[r²SCAN+SOC] AuAg (I41/amd): cell volume per atom = 17.3 Å³/atom
[HSE06] ZrNiAs (P63/mmc): cell volume per atom = 15.8 Å³/atom
[PET-OMAD-S (machine-learned potential)] Cs3AuSeS (R3c): cell volume per atom = 40.7 Å³/atom
[HSE06] Fe2AgAl3 (P4/mmm) (remark: doubtful): cell volume per atom = 13.2 Å³/atom
[HSE06] LuBi2O4Cl (P4/mmm): cell volume per atom = 16.4 Å³/atom; vs expt.: volume = 16.18 Å³/atom (diffraction)
[PBEsol] ZrTi4HfN6 (P3m1): cell volume per atom = 10.1 Å³/atom
[r2SCAN] Zn2Ga2Sn2Bi5Sb (C2): cell volume per atom = 33.4 Å³/atom
[HSE06] AgZnVO4 (I-4), (100) biaxial strain, ε = +1.6%: cell volume per atom = 15.9 Å³/atom
[PET-MAD-S 1.6+D3(BJ) (machine-learned potential)] Ga6N5P (P31m): cell volume per atom = 12.5 Å³/atom
[r2SCAN] La2O3 (P42/mcm): cell volume per atom = 18.9 Å³/atom; vs expt.: La2O3 (Ia-3): volume = 18.62 Å³/atom (diffraction)
[HSE06] CaLa2CuAl3Ge2 (Amm2): cell volume per atom = 22.0 Å³/atom
[HSE06] SrPd2Ge2 (I4/mmm): cell volume per atom = 20.0 Å³/atom
[optB88-vdW] Cu2Al (I4/mmm): cell volume per atom = 13.0 Å³/atom
[r²SCAN+SOC] PtAg3 (C2/m): cell volume per atom = 16.6 Å³/atom
[r2SCAN] RaS2 (C2/c): cell volume per atom = 32.2 Å³/atom
[r2SCAN] In5NP2As2 (R3m), at 4 gigapascals: cell volume per atom = 23.4 Å³/atom
[SevenNet-l3i5 (machine-learned potential)] Gd3RbK2S6 (C2/m): cell volume per atom = 27.4 Å³/atom
[r2SCAN] GaB2P3 (P3m1), at 8 GPa: cell volume per atom = 13.5 Å³/atom
[LDA] ScInTe2 (Cm): cell volume per atom = 28.5 Å³/atom
[r2SCAN] Sc3InAlN5 (Imm2): cell volume per atom = 11.1 Å³/atom
[HSE06] Ba4SbTe2Cl (I4/mmm): cell volume per atom = 42.4 Å³/atom
[LDA] YGaOSe2 (P4/nmm): cell volume per atom = 18.5 Å³/atom
[PET-MAD-S 1.6+D3(BJ) (machine-learned potential)] AlBNP (P3m1): cell volume per atom = 11.3 Å³/atom
[SevenNet-0 (machine-learned potential)] HfCuZn6 (P4/mmm) (remark: doubtful: it relaxed to a cell whose proportions differ from the given one's by over 8%): cell volume per atom = 15.3 Å³/atom